Calculated properties

According to revPBE, rock-salt RbI (Fm-3m) (remark: without LO-TO splitting) has a highest optical phonon frequency at Γ of 53 1/cm. Measurements on RbI (Fm-3m) find a highest zone-centre phonon of 76 cm⁻¹ (film, far-infrared transmission). According to PBE+D3(BJ), Ga2S3 (R-3c) has a calculated energy band gap of 0.3 eV. Experimentally, Ga2S3 (Cc) has a band gap of 2.8 eV. At the PBE+U level, KLaCrO4 (Cmme) shows a cell length a of 5.469 angstrom, a b-axis lattice constant of 5.497 angstrom and a c-axis lattice parameter of 13.19 angstrom. At the PET-OMat-S (machine-learned potential) level, GeO2 (R32) shows a compression modulus of 43 GPa. In experiments on GeO2 (rutile, P42/mnm), the bulk modulus is 265 GPa. At the PET-OMat-S (machine-learned potential) level, SrWO2Se (P4/mmm) (remark: without LO-TO splitting) shows a highest optical phonon frequency at Γ of 492 1/cm. At the DFT (LDA) level, KBiTi2O6 (Fm-3m) (remark: doubtful) shows a direction-averaged hole mass m_h (harmonic mean) of 1.303 mₑ. According to DFT (LDA), Ru2PtNi (Pmmm) has a density of electronic states g(E) within roughly 0.2 eV on either side of the Fermi level of 1.462 states/eV per atom and an average Fermi velocity of 2.891 10⁵ m/s. According to MACE-MPA-0 (machine-learned potential), HfTiN2 (P-6m2) (-3% biaxial strain in the (11-20) plane) has a volume per atom of 10 Å³/atom. At the MACE-MPA-0 (machine-learned potential) level, CoAg (R-3m) shows a volume per atom of 15 Å³/atom. At the DFT-PBE level, HfTiSi2 (P21/m) (+3% biaxial strain in the (100) plane) shows a density of electronic states g(E) within roughly 0.2 eV on either side of the Fermi level of 0.301 states/eV per atom, a strain energy per atom of 25.03 meV per atom and a mean biaxial stress (tension positive) of 8.026 GPa. According to DFT-PBE, InGa3Sb4 (Pmm2) has a maximum distance from Ga to its first-shell neighbors of 2.710 angstrom. At the DFT-PBEsol level, Sr2HfMnO6 (P4/mmm) (at 10 GPa) (remark: not the ground state) shows a maximum spin magnetic moment on a single atom of 2.620 μB. At the DFT-PBE level, GaAl5P6 (P3m1) shows a volume per atom of 21 Å³/atom. At the CHGNet 0.3.0 (machine-learned potential) level, Fe2Co3Pt3 (P-4m2) shows a volume per atom of 13 Å³/atom. According to PBE+D2, MoSeTe (P3m1) (P3m1 order with 14% unlike pairs) (remark: doubtful: it includes the strain energy of another functional's geometry) has a total energy with respect to the P-6m2-ordered phase of -2.909 meV per atom. According to PET-OMAD-S (machine-learned potential), LiSbTe2 (R-3m) has a compression modulus of 30 GPa. At the PET-OMAD-S (machine-learned potential) level, Ca4BiAs (I4mm) shows a volume per atom of 29 Å³/atom. According to optB88-vdW, TaNb5P6 (Imm2) (+1.2% biaxial strain in the (010) plane) has a density of electronic states g(E) within roughly 0.4 eV on either side of the Fermi level of 0.275 states/eV per atom. At the DFT-r2SCAN level, In3NAs2 (I-4m2) shows a G_Hill of 31.30 GPa, an aggregate Young's modulus Y (VRH) of 82.36 GPa, an elastic stiffness c11 of 129.2 GPa, an elastic stiffness c12 of 40.37 GPa, an elastic stiffness c13 of 60.12 GPa and an elastic stiffness c33 of 93.10 GPa. At the r²SCAN+D4 level, Te (P3121) (remark: doubtful) shows a structural energy difference relative to the C2/m form of -66.54 meV per atom. According to r²SCAN+D3(BJ), LiWO3 (R-3c) has a compression modulus of 166 GPa. At the LAK level, PdNi (R-3m) (-1.5% uniaxial strain along [11-20]) shows a magnetic moment per atom of 0.6 μ_B/atom. At the DFT-PBEsol level, Ca3PSb (Pmm2) (-1.5% biaxial strain in the (010) plane) shows a minimum optical phonon frequency ω_min at the Γ point (imaginary modes negative) of 61.72 1/cm. According to DFT-HSE06, Al6PAs3Sb2 (Pmm2) has a calculated direct band gap of 1.516 eV.